Computed values

MoW3Rh8 (space group Cm) was studied in PBEsol, where its cell volume per atom equals 14.0 Å³/atom.

Within PBEsol, diamond (C) is found to have a cell volume per atom of 5.6 Å³/atom. Experimentally, it has a volume of 5.67 Å³/atom (323 K, diffraction).

ZrPtIn2 (space group P4/mmm) was studied in PBEsol, where its cell volume per atom equals 19.3 Å³/atom.

Within PET-MAD-S 1.6 (machine-learned potential), YCuZn (space group P-62m) is found to have a cell volume per atom of 18.6 Å³/atom.

SrScSn (space group P4/nmm) was studied in PBEsol, where its cell volume per atom equals 30.5 Å³/atom.

Within rVV10, WMoSSe3 (space group P2/m) is found to have a cell volume per atom of 20.7 Å³/atom.

MgZnSc4Se8 (space group F-43m) was studied in PBEsol, where its cell volume per atom equals 23.8 Å³/atom.

CaCu2AsSb (space group P3m1) was studied in r2SCAN, where its cell volume per atom equals 21.2 Å³/atom.

Mo3Cu (space group Pm-3n) was studied in GAM, where its cell volume per atom equals 14.9 Å³/atom.

Fe2Ir (space group C2/m) was studied in SevenNet-0 (machine-learned potential) (remark: doubtful: it relaxed to a cell whose proportions differ from the given one's by over 8%), where its cell volume per atom equals 11.8 Å³/atom.

Within MACE-MPA-0 (machine-learned potential), MgCd3Sc6Ag2 (space group I4mm) is found to have a cell volume per atom of 21.7 Å³/atom.

Within Stillinger-Weber (force field), Cd5HgTe6 (space group C2) is found to have a cell volume per atom of 33.9 Å³/atom.

Within PET-MAD-S 1.6+D3(BJ) (machine-learned potential), Fr3YLu2S6 (space group C2/m) is found to have a cell volume per atom of 28.7 Å³/atom.

Within rVV10, SnZnSSe (space group P3m1) is found to have a cell volume per atom of 26.8 Å³/atom.

rhombohedral As2Te3 was studied in LDA, where its cell volume per atom equals 26.5 Å³/atom. Measurements on As2Te3 (C2/m) find a volume of 28.25 Å³/atom (diffraction).

Within r2SCAN, Pb4CdSe2STe2 (space group Cm) is found to have a cell volume per atom of 29.5 Å³/atom.